Ta2Nb2CN3 (space group No. 156) by MACE-MPA-0 (machine-learned potential) → atomic volume 11.0 Å³/atom
rutile TiO2 (space group No. 136), under +1.8% shear between [110] and [001] by PET-OMAD-S+D3(BJ) (machine-learned potential) → E_strain 1.229 meV per atom, shear stress τ 2.133 GPa
HfSiO4 (space group R-3m), +1.5% biaxial strain in the (0001) plane by PET-MAD-S 1.6 (machine-learned potential) → E_strain 4.307 meV per atom, avg. in-plane stress (+ = tension) 2.039 GPa
Pb2SSe (space group No. 129) by DFT-PBEsol → atomic volume 27.1 Å³/atom
hcp Sn (space group P63/mmc), at 3 GPa by SevenNet-0 (machine-learned potential) (remark: without LO-TO splitting) → top zone-centre optical mode 78 1/cm; vs lab value: Sn (beta-Sn, body-centred tetragonal, I41/amd) at ambient pressure: highest zone-centre phonon = 125.1 cm⁻¹ (300 K, Raman scattering)
TaNb5N6 (space group No. 187), (0001) in-plane biaxial strain of +2.4%, no out-of-plane cell relaxation by DFT-PBE → DOS within ~0.4 eV of E_F 0.240 states/eV per atom, E_strain 28.45 meV per atom, avg. in-plane stress (+ = tension) 17.06 GPa
HfSnSi2O8 (space group I-4m2) by MACE-MPA-0 (machine-learned potential) → elastic stiffness constant C44 85.29 GPa, Hill-averaged Poisson ratio 0.307, polycrystalline longitudinal sound velocity 7.338 km s⁻¹, transverse elastic wave velocity in the polycrystal 3.873 km s⁻¹, θ_D from elastic constants 579.8 K
HfTi2SiO8 (space group No. 25) by DFT-PBEsol (remark: without LO-TO splitting) → top zone-centre optical mode 822 1/cm
InTe (space group No. 160) by PBE+D3(BJ) → ρ_calc 5.723 g/cm³, average nearest-neighbor distance 2.825 Å, a-axis length 4.323 Å, c-axis length 26.07 Å, average Te-site bond length (3 nearest neighbors) 2.861 Å; vs lab value: InTe (I4/mcm): density = 6.29 g/cm³ (298 K)
MgCdZn2S4 (space group No. 156) by r2SCAN+D3(BJ) → computed energy gap 2.26 eV
RuNiF6, 2D sheet by DFT-PBEsol (remark: not the ground state) → E_vac − E_VBM 6.88 eV
TaGe (space group F-43m) by DFT-r2SCAN → atomic volume 24.6 Å³/atom
TaGeC2 (space group No. 156) by PET-OMat-S (machine-learned potential) → elastic stiffness constant C44 48.35 GPa, Hill-averaged Poisson ratio 0.317, polycrystalline longitudinal sound velocity 5.629 km s⁻¹, transverse elastic wave velocity in the polycrystal 2.913 km s⁻¹, θ_D from elastic constants 409.9 K
GaGeSbSe4 (space group No. 119), pressure: 3 GPa by DFT (LDA) → atomic volume 21.8 Å³/atom
InGaP2 (space group No. 156), +0.8% uniaxial deformation along [0001] by GFN1-xTB (tight binding) → atomic volume 24.2 Å³/atom
rhombohedral V2O3, +2% uniaxial deformation along [1-100] by vdW-DF-cx → DOS within ~0.2 eV of E_F 0.974 states/eV per atom, largest local spin magnetic moment μ_spin 1.240 μB; vs lab value: unstrained V2O3 (R-3c): ordered moment = 1.2 μB (for V)